Pb₂RuScO₆ (P2₁/c), Sc_Pb⁰, supercell of 40 atoms by HSEsol (remark: not the ground state) -> net spin magnetisation per cell 11 μB, maximum site-projected spin moment 1.648 μB
Ni₉Ge₂As (P4/mmm), Si_Ge, on 1 of 8 sublattice sites by DFT-HSE06 -> substitutional energy -0.59 eV
WCoBa₂O₆ (Fm-3m) by HSE03 -> maximum site-projected spin moment 2.718 μB [experimental value: ordered moment = 2 μB (cubic double perovskite, rock-salt ordered, powder, for Co, 2 K, neutron diffraction)]
TaBiSn₂O₆ (R3), Ga_Sn (site 2 of 2), on 1 of 8 sublattice sites by DFT-r2SCAN -> calculated largest spacing between adjacent energy levels near the Fermi level 0.807 eV, calculated HOMO-LUMO energy gap ΔEHL 0.807 eV
AuY, (100) surface slab, thickness ≈ 11 Å, Ag substituted for the outermost Au by BEEF-vdW -> calculated bandgap 0.00 eV
Cd2HgTe3 (Cmc21), (110) surface, 13.8 Å film by DFT-HSE06 -> E_surf 0.15 J/m2
Y2ScZn (P4mm) by DFT-HSE06 -> DOS within ~0.4 eV of EF 0.912 states/eV per atom
PdCoSb₂ (P-3m1) by HISS -> DOS within ~0.2 eV of EF 0.413 states/eV per atom, Fermi velocity averaged over the Fermi surface 7.307 10⁵ m/s
SbSeO (C2), nanosheet, 1 ML by rVV10 -> hole effective mass mh* harmonically averaged over directions 0.276 mₑ
AlPt₄Sc₂Ge (Amm2), (010)-oriented surface, 5.3 Å slab by DFT-r2SCAN -> WF 4.12 eV
BiAgSrSe₃ (P2₁/m), (010)-oriented surface, 6.3 Å slab by rev-vdW-DF2 -> E_vac − E_CBM 3.99 eV
Al₃InAsSb₃ (Pm), V_In⁰, 32 atoms per supercell, pure elements as reference by optB88-vdW (remark: doubtful: it includes the strain energy of another functional's geometry) -> energy of formation 1.61 eV
orthorhombic LaGaO3 (Pnma), Co substituting for Ga, 1 in 8 by r2SCAN+rVV10 (remark: doubtful: it includes the strain energy of another functional's geometry) -> substitutional energy 2.55 eV
MnSnSb2O8 (Cmmm), (010) surface, 3.4 Å film by DFT-HSE06 (remark: not the ground state; doubtful) -> calculated bandgap 0.69 eV
Sn₄HfSSe₉, P_Se (site 2 of 9) in a sheet, on 1 of 18 sublattice sites by AM05 (remark: doubtful) -> WF 5.81 eV
B4P2AsSb (P-4m2) by DFT-r2SCAN -> length of lattice vector a 3.368 angstrom, lattice parameter c 9.602 angstrom